Computed values

Crystal & Space group & System & experiment & Functional & Remark & Result \\
\hline
9R-ZnS & R3m & - & ZnS (phase not stated): band gap 3.54 eV (298 K) & HSEsol & - & computed E$_{g}$ 3.38 eV \\
TiWMoHfO$_{8}$ & Pmmm, orthorhombic & -1% equibiaxial strain in (100) & - & GGA-PBE & - & unit-cell parameter a 3.043 Å; cell parameter along the b axis 6.682 Å; unit cell dimension c 6.847 Å; density ρ 7.564 g/cc; average nearest-neighbor distance 2.014 Å; shortest Mo–neighbor distance in the first coordination shell 2.049 Å \\
Sn$_{8}$NiPd & C222, orthorhombic & - & - & TPSS & doubtful: it includes the strain energy of another functional's geometry & ΔE$_{f}$ -0.23 eV atom⁻¹ \\
ZnCdSeTe & P3m1, trigonal & +0.75% equibiaxial strain in (11$\bar{2}$0) & - & LDA & - & V/N 27.8 Å^3/atom \\
VW3Si8 & Immm & - & - & GGA-PBEsol & - & computed E$_{g}$ 0.00 eV \\
AlB$_{2}$ & P6/mmm, hexagonal & - & formation enthalpy -0.231 eV/atom (hexagonal) & r²SCAN & - & ΔE$_{f}$ -0.05 eV atom⁻¹ \\
ordered W$_{0.75}$Mo$_{0.25}$O$_{2}$ & - & two-dimensional crystal & - & HSE06@PBE & - & ionization energy 6.78 eV \\
Fe4PtNi2 & R-3m & on the lattice of Fe4CoNi2 & - & GGA-PBE & - & density of states within about 0.2 eV of the Fermi energy 1.083 states/eV per atom; spin polarization near the Fermi level -64.13 %; largest atomic spin magnetic moment 2.718 Bohr magnetons \\
NbAlO$_{4}$ & P$\bar{4}$m2, tetragonal & - & - & PBE0@PBE & - & computed minimum direct band gap 4.900 eV \\
Mo$_{2}$WSi$_{6}$ & C222, orthorhombic & +3% biaxial strain parallel to (010), zero out-of-plane strain & - & r²SCAN & - & average nearest-neighbor distance 2.618 Å; shortest Si–neighbor distance in the first coordination shell 2.605 Å; longest Si bond length in the first coordination shell 2.737 Å \\
SrBi2Ta2O9 & I4/mmm & at 6 GPa & - & GGA-PBEsol & - & hole eff. mass (directional harmonic avg.) 1.413 m_0 \\
ordered W$_{0.25}$Mo$_{0.75}$ & P2/m, monoclinic & - & - & EAM (force field) & - & V/N 15.8 Å^3/atom \\
Fe5Mn3Pt2 & R-3m & - & - & GGA-PBEsol & doubtful: it includes the strain energy of another functional's geometry & ΔE$_{f}$ 0.11 eV atom⁻¹ \\
WReS2Te2 & P-6m2 & - & - & rev-vdW-DF2 & - & density of states within about 0.2 eV of the Fermi energy 0.413 states/eV per atom \\
VW$_{3}$S$_{8}$ & Pmm2, orthorhombic & sheared by +3.6% between the [001] and [100] axes & - & r²SCAN+rVV10 & - & density of states within about 0.4 eV of the Fermi energy 0.223 states/eV per atom \\
SrCaLi$_{2}$H$_{6}$ & P4/mmm, tetragonal & - & - & GGA-PBEsol & - & C33 126.0 GPa; C44 49.31 GPa \\
ZrMoPd6 & Pmm2 & - & - & EAM (force field) & - & bulk modulus 159 GPa \\
Ge$_{2}$ZrSnO$_{6}$ & P4/mmm, tetragonal & - & - & GGA-PBE & - & V/N 13.7 Å^3/atom \\
RuPdTi2Ge4 & Pm & - & - & SevenNet-0 (machine-learned potential) & - & V/N 16.2 Å^3/atom \\
NbZrC$_{2}$ & P4/mmm, tetragonal & - & - & GGA-PBEsol & - & ΔE$_{f}$ -0.79 eV atom⁻¹ \\
LiBO2 & I-42d & - & LiBO2 (P21/c): formation enthalpy -1032.2 kJ/mol (298.15 K) & GGA-PBE & - & ΔE$_{f}$ -2.40 eV atom⁻¹ \\
CuO & P4/nmm, tetragonal & - & - & r²SCAN & doubtful: it includes the strain energy of another functional's geometry & relative energy vs. the I4/mmm polymorph 45.63 meV/atom \\
hexagonal diamond Sn & P6$_{3}$/mmc, hexagonal & -2% equibiaxial strain in (11$\bar{2}$0) & - & GGA-PBEsol & - & density of states within about 0.2 eV of the Fermi energy 0.056 states/eV per atom; strain energy per atom 7.511 meV/atom; ⟨σ$_{∥}$⟩ (tension positive) -1.736 GPa \\
CuLaOSe & P4/nmm, tetragonal & uniaxially strained by +1% along [100] & - & GGA-PBEsol & - & low-frequency dielectric constant 20.7 \\
Bi$_{4}$GeTe$_{7}$ & P$\bar{3}$m1, trigonal & - & formation enthalpy -231.7 kJ/mol, or -0.2001 eV/atom (powder, 298 K, EMF of concentration cells) & LDA & - & ΔE$_{f}$ -0.18 eV atom⁻¹ \\
SnBaP$_{2}$O$_{8}$ & C2/m, monoclinic & uniaxially strained by +0.8% along [001] & - & GGA-PBEsol & - & average electron effective mass 0.65 m_0 \\
PtRu$_{2}$Ir$_{3}$Si$_{3}$ & Amm2, orthorhombic & - & - & WC & - & density of states within about 0.2 eV of the Fermi energy 0.772 states/eV per atom \\
W$_{3}$NbS$_{4}$Se$_{4}$ & Pm, monoclinic & uniaxially strained by +0.75% along [010] & - & PBE+D3(BJ) & - & V/N 19.0 Å^3/atom \\
Ga$_{2}$InN$_{3}$ & I$\bar{4}$m2, tetragonal & +2% equibiaxial strain in (001) & - & GGA-PBEsol & - & ε$_{zz}$ (z normal to the (001) plane) -2.358 % \\
CdS & P3m1 & -1.5% biaxial strain in the (0001) plane & unstrained CdS (phase not stated): hole mass 0.8 m_e (weighted average) & r²SCAN & - & hole eff. mass (directional harmonic avg.) 0.389 m_0; strain energy per atom 3.904 meV/atom; ⟨σ$_{∥}$⟩ (tension positive) -1.491 GPa \\
RuMn3O8 & Pm & +0.8% uniaxial strain along [100] & - & GGA-PBEsol & not the ground state; doubtful & magnetic moment 0.59 μ_B/atom \\
NbTaNa$_{2}$O$_{6}$ & R3, rhombohedral & +2% equibiaxial strain in (0001) & - & GGA-PBEsol & - & computed E$_{g}$ 2.46 eV \\